Calculated properties

* ordered Ba0.25Sr0.75Mg [Im-3m]: PET-OMAD-S (machine-learned potential) transverse speed of sound in a polycrystal 1.965 km/s, elastic Debye temperature 196.6 K
* BiSnHgAs [I212121]: optB86b-vdW density of states within about 0.4 eV of the Fermi level 0.240 states/eV per atom
* Ga3GdO6 [R3], +2.4% uniaxial strain along [0001], other dimensions held: HSE06 (remark: without LO-TO splitting) top optical phonon 676 cm-1
* potassium sulfide [Fm-3m]: vdW-DF-C09 calculated smallest direct gap 2.655 eV
* moncheite (platinum ditelluride), +1% uniaxial strain along [11-20]: LDA volume 24.2 Å³/atom; vs experiment: unstrained PtTe2 (P-3m1): volume = 24.43 Å³/atom (diffraction)
* Ni7Fe [Fm-3m]: LAK (remark: doubtful: it includes the strain energy of another functional's geometry) energy of formation -0.03 eV/atom
* PtLiRbF6 [P312]: SevenNet-0 (machine-learned potential) (remark: without LO-TO splitting) top optical phonon 562 cm-1
* Sc3CoN [Pm-3m]: PET-OMat-S (machine-learned potential) longitudinal speed of sound in a polycrystal 6.367 km/s, transverse speed of sound in a polycrystal 3.441 km/s, elastic Debye temperature 450.1 K
* Y2ZnO4 [Fd-3m]: r2SCAN static permittivity 16.4
* NiCaC [P42/mmc]: WC (remark: without LO-TO splitting) top optical phonon 854 cm-1
* ordered LiMg0.5Zn0.5 [Fm-3m]: r2SCAN density of states within about 0.2 eV of the Fermi level 0.331 states/eV per atom, mean Fermi velocity 10.14 10⁵ m/s, Drude plasma energy (mean over directions) 7.521 eV, resistivity times mean free path, ρλ (mean over directions) 9.263 10⁻¹⁶ Ω m²
* ZnMg2O3 [C2/m]: HSE06 volume 9.4 Å³/atom
* PbSrSO6 [P312]: PBEsol+D3(BJ) energy of formation -1.54 eV/atom
* lithium disulfide [P-1]: r2SCANh calculated band gap 2.74 eV
* W2S [P4/nmm]: rVV10 lowest optical phonon at the zone centre (negative if imaginary) 65.48 cm⁻¹
* SnRh2Cd [Fm-3m]: PET-OMAD-S (machine-learned potential) (remark: without LO-TO splitting) top optical phonon 185 cm-1
* half-Heusler HfPtGe [F-43m], +1.2% uniaxial strain along [001]: r2SCAN volume 19.3 Å³/atom
* ordered In0.5Al1.5NAs [P3m1], at 20 GPa: r2SCAN density of states within about 0.2 eV of the Fermi level 0.061 states/eV per atom
* In2La3 [Immm], -2.4% biaxial strain in the (010) plane: BLYP (remark: doubtful: it relaxed to a cell whose proportions differ from the given one's by over 8%) volume 34.4 Å³/atom
* ordered Cs0.5Rb0.5Li2As [Pmm2]: rVV10+SOC volume 26.2 Å³/atom
* silica [P6322]: non-SCC DFTB (tight binding) volume 14.7 Å³/atom; vs experiment: SiO2 (P3221): volume = 12.56 Å³/atom (298 K, diffraction)
* CuPd2Fe [P4/mmm], +1.5% uniaxial strain along [001]: MACE-MPA-0 (machine-learned potential) lowest optical phonon at the zone centre (negative if imaginary) 100.2 cm⁻¹
* barium trisulfide [Aea2]: LDA calculated band gap 0.82 eV; vs experiment: BaS3 (P-421m): optical gap = 2.6 eV (give or take 0.1, at room temperature, from a Tauc plot of transmittance, on a polycrystalline film)
* BeCsBr3 [Cmc21]: DD-RSH-CAM calculated band gap 7.69 eV
* ZnLiNaS2 [P3m1]: PBEsol energy of formation -1.08 eV/atom
* RhSrF6 [R-3]: HSE06 (remark: doubtful: it relaxed to a cell whose proportions differ from the given one's by over 8%; without LO-TO splitting) top optical phonon 633 cm-1
* GaSbOS2 [P4/nmm]: HSE06+D3(BJ) density of states within about 0.2 eV of the Fermi level 0.096 states/eV per atom
* BaSrCdAs2 [Cmc21], -1% biaxial strain in the (001) plane: PBEsol lowest optical phonon at the zone centre (negative if imaginary) 61.61 cm⁻¹
* SnPb3MgS5 [R3m]: r2SCAN calculated smallest direct gap 0.626 eV
* GaAgSrN [P4/nmm]: PET-MAD-S 1.6 (machine-learned potential) volume 19.1 Å³/atom
* CsMg3ZnPAs2 [Pmm2]: r2SCAN (remark: without LO-TO splitting) top optical phonon 330 cm-1
* Sn3Cd2O8 [C2/m], at 6 GPa: vdW-DF3-opt2 volume 13.1 Å³/atom